Computed values

According to DFT (PBEsol), silver sulfide bromide (Fmm2, No. 42) has a net magnetic moment μ of 0.00 μB per atom.
At the DFT (PBE) level, CrB-type niobium monoboride (Cmcm, No. 63) shows a mean atomic volume of 11.5 A^3/atom. In the lab, it shows a volume of 11.39 Å³/atom (diffraction).
At the DFT (r2SCAN) level, O22 Sn8 Zr3 (C2/m, No. 12) shows an E_form of -2.31 eV per atom.
According to r²SCAN+rVV10, the Ba1 Pt3 Sr2(112̄0) surface (P6̄2m, No. 189) has a γ_surf of 0.82 J m⁻².